Computed values

## AuBaSbTe₃ (010) in P2₁/m, film thickness 4.4 Å
PBEsol results
calculated smallest direct gap: 0.723 eV

## ZrCs₂Cl₆ in Fm-3m
TPSS results
calculated smallest direct gap: 3.926 eV
lab value: ZrCs2Cl6 (Fm-3m): optical gap = 4.77 eV (nanostructure, UV-visible absorption onset)

## RhAsP in P21/c, (100) surface, 10.9 Å film
r2SCAN results
calculated smallest direct gap: 0.237 eV

## MgCuP in P63mc, (11-20) surface, 9.9 Å film
HSE06 results
remark: doubtful: the cells may differ in a second way, such as a distortion that only some of them made, so their differences needn't come from the stated change
calculated smallest direct gap: 1.306 eV

## SnAg₂BeS₄ in I-4
HISS results
calculated smallest direct gap: 2.662 eV
hole mass (harmonic mean over directions): 0.734 m_e

## Al₄GaP₂Sb₃ (010) in Cm, film thickness 8.3 Å
HSE03 results
calculated smallest direct gap: 1.573 eV

## MoMg₃N₄ (110) in C2/m, film thickness 11.2 Å
r2SCAN results
calculated smallest direct gap: 2.034 eV

## HfSSe in C2/c, sheet, 1 layer
HSE06+D3 results
calculated smallest direct gap: 1.630 eV
hole mass (harmonic mean over directions): 0.231 m_e

## SnAgBaNaSe₄ (100) in I-4, film thickness 14.8 Å
HSE06 results
calculated smallest direct gap: 2.092 eV

## TlHgCl, (100) surface slab, approximately 9 Å thick, indexed in the ordered unit cell, with F on the outermost Cl sites
HSE06 results
calculated smallest direct gap: 2.305 eV

## vacancy-ordered double perovskite HfCs₂Br₆
HSE12s results
calculated smallest direct gap: 4.590 eV

## BaTiO3 in C2/c
r2SCAN results
calculated smallest direct gap: 4.595 eV
lab value: BaTiO3 (tetragonal, P4mm): smallest direct gap = 3.05 eV (single crystal, 298 K, from k^2 extrapolation, optical absorption edge)